Computed values

Formula	Symmetry	Theory	Volume [Å³ per atom]	measured
orthorhombic SrPtO3	Cmcm	hybrid DFT (HSE06)	12	-
trigonal Sc2Zr6TiC9	P-31m	DFT (r2SCAN)	13	-
rhombohedral antimony monofluoride (SbF)	R-3m	vdW-DF-cx	19	-
Th4Ru7As6	Im-3m	DFT-PBEsol	18	-
BiSb2As	Cm	r²SCAN+rVV10	30	-
rhombohedral ordered Ga1.5Al0.5O3	R-3	DFT (r2SCAN)	9	-
tetragonal ZnBeSe2	P-4m2	hybrid DFT (HSE06)	20	-
orthorhombic GdScS3	Pnma	DFT (r2SCAN)	22	volume 21.24 Å³/atom (diffraction)
rhombohedral Li6SnGeSb6Te14	R3	DFT (r2SCAN)	29	-
trigonal RaThAuHgPb2	P3m1	DFT (r2SCAN)	32	-
tetragonal Ti4RuOs3	P4/mmm	DFT (r2SCAN)	15	-
tetragonal Ti2Nb2Zn	I4/mmm	DFT (r2SCAN)	17	-
monoclinic CaHf3S6	C2/m	DFT-PBEsol	22	-
Cu2Mg2CdTe4	P-3m1	r²SCAN+rVV10	24	-
zinc silicate-II	-	hybrid DFT (HSE06)	11	Zn2SiO4 (R-3): volume 12.42 Å³/atom (diffraction)
orthorhombic zinc cyanamide (ZnCN2)	Cmc2_1	DFT (r2SCAN)	13	ZnCN2 (I-42d): volume 13.16 Å³/atom (293 K, diffraction)